Simulation summary

1. ordered W0.5Mo0.5S2 [No. 187], +3% biaxial strain in the (0001) plane: HSE03 calculated largest gap near E_F 0.766 eV, calculated E_gap (HOMO-LUMO) 0.766 eV; vs observed: unstrained W0.5Mo0.5S2 (alloy, P63/mmc): band gap 1.4 eV (photoluminescence at ambient conditions)